wurtzite indium(III) arsenide was studied in hybrid DFT (HSE06), where its calculated band gap equals 0.45 eV. Experiment gives InAs (wurtzite, P63mc) a band gap of 0.48 eV (nanostructure, 10 K, polarized photocurrent spectroscopy).

Within HSE12, tetragonal HfRh2Pt [P4/mmm, #123] (fixed HfRh2Ni cell) is found to have a calculated band gap of 0.00 eV.